First-principles data

lanarkite-type Pb₂MoO₅, compare: mixture | DFT (PBE) | volume in PBE 18.64 Å³ per atom | formation energy in PBE -1.673 eV per atom; vs observed: volume = 17.19 Å³/atom (293 K, diffraction), formation enthalpy = -1274 kJ/mol, or -1.651 eV/atom (298.15 K, solution calorimetry)
ZnTi(BO₃)₂ (space group R-3, #148), compare: mixture | DFT (PBE) | volume in PBE 9.43 Å³ per atom | formation energy in PBE -2.361 eV per atom
TiTa₈Te (space group P4/nmm, #129), compare: mixture | DFT (PBE) | volume in PBE 19.33 Å³ per atom | formation energy in PBE -0.119 eV per atom
Hf9S (space group P-6m2), compare: mixture | DFT (PBE) | volume in PBE 21.71 Å³ per atom | formation energy in PBE -0.284 eV per atom
SmZn5 (space group P6/mmm), compare: unasked | DFT (PBE) (remark: 4f levels left out) | volume in PBE 17.52 Å³ per atom | formation energy in PBE -0.304 eV per atom; vs observed: volume = 17.68 Å³/atom (diffraction)
CsNi3Sn5 (space group P6/mmm), compare: unasked | DFT (PBE) | volume in PBE 27.03 Å³ per atom | formation energy in PBE -0.225 eV per atom
Ti2WAl (space group Fm-3m), compare: structure | DFT (PBE) | volume in PBE 16.08 Å³ per atom | formation energy in PBE -0.244 eV per atom
PmSmN2 (space group R-3m), compare: mixture | DFT (PBE) (remark: 4f levels left out) | volume in PBE 16.51 Å³ per atom | formation energy in PBE -1.421 eV per atom
NaNbSe₂ (space group P6₃/mmc, #194), compare: elements | DFT (PBE) | volume in PBE 20.75 Å³ per atom | formation energy in PBE -1.021 eV per atom; vs observed: volume = 20.10 Å³/atom (diffraction)
Ta7Ni7B2P5 (space group Amm2), compare: mixture | DFT (PBE) | volume in PBE 12.49 Å³ per atom | formation energy in PBE -0.711 eV per atom
TaZn₃ (space group Pm-3m, #221), compare: unasked | DFT (PBE) | volume in PBE 15.13 Å³ per atom | formation energy in PBE -0.067 eV per atom
KAu₃Se₂ (space group P-3m1, #164), compare: mixture | DFT (PBE) | volume in PBE 30.46 Å³ per atom | formation energy in PBE -0.438 eV per atom